DFT-PBE run on Si₂CGe (P3m1), -3% biaxial strain in the (0001) plane finished: theoretical band gap = 0.00 eV
DFT (LDA) run on Ruddlesden-Popper MoSr₂O₄, at 2 GPa finished: theoretical band gap = 0.00 eV [observed: MoSr2O4 (I4/mmm) at ambient pressure: band gap = 0 eV (a metal, no gap)]
DFT-HSE06 run on tetragonal Ru2Si3 (P-4c2) finished: theoretical band gap = 0.88 eV [observed: band gap = 0.44 eV (high-temperature, thermal gap)]
DFT-PBE run on PdNi2 (P63/mmc) finished: theoretical band gap = 0.00 eV